Calculated properties

## ε-FeSi [P2<sub>1</sub>3]
DFT-PBEsol results
length of lattice vector a: 4.403 Å
experiment: a = 4.489 Å (cubic)

## chromium boride (CrB) [Cmcm]
DFT-r2SCAN results
energy required to separate the solid into free neutral atoms: 5.24 eV atom⁻¹

## potassium palladium selenide (K<sub>2</sub>PdSe<sub>10</sub>) [Pbam]
r²SCAN+D3 results
calculated E<sub>g</sub> (direct): 1.03 eV

## Ag5IO6 [R-3c]
DFT-r2SCAN results
V/N: 13.6 Å³/atom
experiment: volume 13.63 Å³/atom (diffraction)

## monoclinic CuF<sub>2</sub>
SCAN results
local spin moment on Cu: 0.77 μ_B
experiment: ordered moment 0.75 μB (monoclinic distorted rutile, for Cu, neutron powder diffraction)

## Al<sub>2</sub>ZnO<sub>4</sub> spinel
BLYP results
remark: without LO-TO splitting
ω<sub>max</sub>(Γ): 730 cm-1
experiment: highest zone-centre phonon 758 cm⁻¹ (single crystal, Raman)

## KVO3 [Pbcm]
PBE+U results
length of lattice vector a: 5.374 Å
b lattice parameter: 10.901 Å
cell length c: 5.742 Å
experiment: a = 5.176, b = 10.794, c = 5.68 Å (diffraction, on the paper's own axes)

## alpha-KHF2 [I4/mcm]
rev-vdW-DF2 results
V/N: 13.5 Å³/atom
experiment: volume 13.68 Å³/atom (diffraction)

## CuBaSF [P4/nmm]
rVV10 results
V/N: 19.4 Å³/atom

## Cs<sub>3</sub>Sb<sub>2</sub>I<sub>9</sub> [P-3m1]
vdW-DF-cx results
length of lattice vector a: 8.360 Å
cell length c: 10.329 Å
experiment: a = 8.435, c = 10.39 Å (diffraction)

## K2Mg(CO3)2 [R-3m]
r²SCAN+D3 results
calculated VBM–CBM gap: 4.90 eV

## PbB<sub>4</sub>O<sub>7</sub> [Pmn2<sub>1</sub>]
vdW-DF3-opt2 results
calculated E<sub>g</sub> (direct): 4.89 eV

## celestine (SrSO<sub>4</sub>)
B3LYP results
E<sub>form</sub>: -2.31 eV atom⁻¹
experiment: formation enthalpy -345.3 kcal/mol (celestite, 298 K)

## defect chalcopyrite Ga<sub>2</sub>ZnS<sub>4</sub> [I-4]
PBE0 results
length of lattice vector a: 5.341 Å
cell length c: 10.405 Å
experiment: a = 5.274, c = 10.44 Å (defect chalcopyrite, 298 K, structure uncertain)

## Li2O [Fm-3m], on the r2SCAN structure
AFQMC, under hydrostatic pressure results
remark: in a supercell of 12 atoms, carried to the infinite crystal by the RPA
bulk modulus B: 88 GPa
experiment: bulk modulus 90 GPa (anti-fluorite)

## Co2MnSn [Fm-3m]
LAK results
E<sub>form</sub>: 0.03 eV atom⁻¹
experiment: formation enthalpy -62.5 kJ/mol (give or take 0.029, at 298 K, by direct synthesis calorimetry)

## chalcopyrite ZnGeAs<sub>2</sub>
PBE+D3 results
calculated VBM–CBM gap: 0.17 eV
experiment: band gap 1.15 eV (chalcopyrite, at Γ)

## CsCl-type AlRu
DFT (LDA) results
length of lattice vector a: 2.954 Å
experiment: a = 2.992 Å (quoted from Fleischer et al.)

## α-CdSO4
r²SCAN+D4 results
V/N: 12.1 Å³/atom
experiment: volume 12.12 Å³/atom (diffraction)

## marcasite FeTe<sub>2</sub> [Pnnm]
B3LYP results
net spin moment: 0.00 μB per atom

## NbCsB<sub>2</sub>O<sub>6</sub> [Pmn2<sub>1</sub>]
HSE06+D3 results
E<sub>form</sub>: -2.61 eV atom⁻¹

## CsIO<sub>3</sub> [R3m]
LAK results
length of lattice vector a: 6.648 Å
cell length c: 8.164 Å
experiment: a = 6.605, c = 8.087 Å (296 K, diffraction)

## Heusler AlZrPd<sub>2</sub>
DFT-r2SCAN results
length of lattice vector a: 6.423 Å
experiment: a = 6.406 Å (L2_1 Heusler, polycrystal, powder XRD)

## low-temperature GeS<sub>2</sub> [Fdd2]
PBE+D3 results
V/N: 25.2 Å³/atom
experiment: volume 24.82 Å³/atom (diffraction)